Simulation summary

compound & space group & case & method & remark & result & experiment \\
\hline
Mo1 O9 W2 & No. 65 & +1.5% [010] uniaxial strain & PBE & - & volume per atom 15.5 Å³/atom & - \\
Al1 O6 Sb1 Sr2 & No. 225 & P = 15 GPa & PBE & doubtful & harmonic average of the effective mass of holes over crystal directions 0.919 m_0 & - \\
niningerite (MgS) & - & - & PBE+D3(BJ) & - & volume per atom 17.6 Å³/atom & volume 17.61 Å³/atom (diffraction) \\
O3 Sn1 Zn1 & No. 160 & - & r2SCAN+D3(BJ) & - & volume per atom 11.7 Å³/atom & - \\